Simulation summary

* Rh6CuAl5 intermetallic in Cmmm: r2SCAN meta-GGA electronic density of states near the Fermi level (within about 0.4 eV) 0.257 states/eV per atom
* lanthanum platinum aluminum silicide LaPtAlSi2 in I4mm, (100)-oriented surface, 10.9 Å film: r2SCAN meta-GGA nearest-neighbor distance averaged over all atoms 2.588 angstrom, separation of the film's two opposite outermost atomic planes 8.943 angstrom, separation of the closest pair of atoms 2.327 angstrom
* Fe11Co in P-6m2: SevenNet-l3i5 (machine-learned potential) stiffness matrix element C44 100.2 GPa, Hill-averaged Poisson ratio 0.251
* CoPt5Ni4 intermetallic in P4/mmm, (110)-oriented surface, 5.7 Å film: r2SCAN meta-GGA WF 5.09 eV
* Mg5Pt2 intermetallic in C2/c, (001)-oriented surface, 7.5 Å film: HISS WF 3.90 eV
* VCdI4, neutral V vacancy in a sheet, 36-atom cell, from the pure elements: WC (remark: doubtful: it includes the strain energy of another functional's geometry) defect formation energy 0.90 eV
* Sn5InAg3Au3Pd3 in R3: HSE06 hybrid DFT (remark: doubtful: the cell and its end members may not have kept one structure) energy of mixing ΔE_mix (reference states: PdAuAgSn2 and PdAuAgIn2, both in space group P3m1) -10.22 meV atom⁻¹
* HfZrCuSi4, (001) film, about 7 Å thick (on the ordered crystal's own axes), with Zn for the outermost Cu: HISS WF 4.44 eV
* cesium bismuth chloride Cs3Bi2Cl9 in P321, substitutional antimony impurity at the bismuth site, 1 in 4: HSE06 hybrid DFT calculated maximum bandgap in the neighbourhood of the Fermi energy 3.732 eV, calculated highest occupied to lowest unoccupied eigenvalue gap 3.732 eV; vs experiment: Cs3Bi2Cl9 (Pnma): optical gap 3.28 eV (the energy of the exciton peak, at room temperature, by spectroscopic ellipsometry, on a single crystal)
* titanium tin sulfide TiSnS4 in P-3m1, neutral missing sulfur atom (site 1 of 4), 36-atom cell: rVV10 calculated highest occupied to lowest unoccupied eigenvalue gap 0.016 eV
* Mg3YCu8 intermetallic in Cm, neutral magnesium on the copper site (site 4 of 4), 36-atom cell, from the pure elements: DFT (PBEsol) defect formation energy 0.53 eV
* V9Te5Se3 in P1: DFT (PBEsol) calculated electronic band gap 0.00 eV
* zirconium selenide Zr3Se in I-4, (100)-oriented surface, 11.0 Å film: DFT (PBEsol) WF 3.37 eV
* Sc2SbTe in R-3m, neutral missing antimony atom, 28-atom cell, from the pure elements: r2SCAN meta-GGA defect formation energy 3.64 eV
* Sc3Sb2S in P-3m1, (10-10)-oriented surface, 13.6 Å film: HSEsol+SOC calculated electronic band gap 0.00 eV
* SnZnCu2SSe3 in P1, substitutional chlorine impurity at the sulfur site, 1 in 4: optB86b-vdW (remark: doubtful: it includes the strain energy of another functional's geometry) substitution energy E_sub 0.27 eV
* cadmium zinc telluride Cd4Zn3Te7 in Imm2: HSE06 hybrid DFT calculated maximum bandgap in the neighbourhood of the Fermi energy 1.679 eV, calculated highest occupied to lowest unoccupied eigenvalue gap 1.679 eV
* Ag5Te2Se in C2/c: OFR2 electronic density of states near the Fermi level (within about 0.4 eV) 0.379 states/eV per atom
* NiCu2Zn3 in P4/mmm, (101) surface, 10.4 Å film: DFT-LDA (remark: doubtful: it includes the strain energy of another functional's geometry) surface energy γ 1.82 J m-2
* calcium palladium aluminum germanide Ca2Pd4AlGe3 in P-4m2, substitutional lead impurity at the aluminum site, 1 in 4: r2SCAN meta-GGA substitution energy E_sub 1.16 eV
* La6Sb2AsBr6 in P-31m: r²SCAN+D3(BJ) electronic density of states near the Fermi level (within about 0.4 eV) 0.387 states/eV per atom, energy of mixing ΔE_mix (reference states: La2SbBr2 and La2AsBr2, both in space group P-3m1) 6.975 meV atom⁻¹
* vanadium ruthenium gallium silicide V2Ru4GaSi in P42/mmc: r2SCAN meta-GGA volume per atom 13.1 Å3/atom
* Hf3Zr6N in Cmc21, (010) surface, 8.4 Å film: r2SCAN meta-GGA electronic density of states near the Fermi level (within about 0.2 eV) 0.988 states/eV per atom
* CaCs2ICl3 in Immm: WC volume per atom 39.5 Å3/atom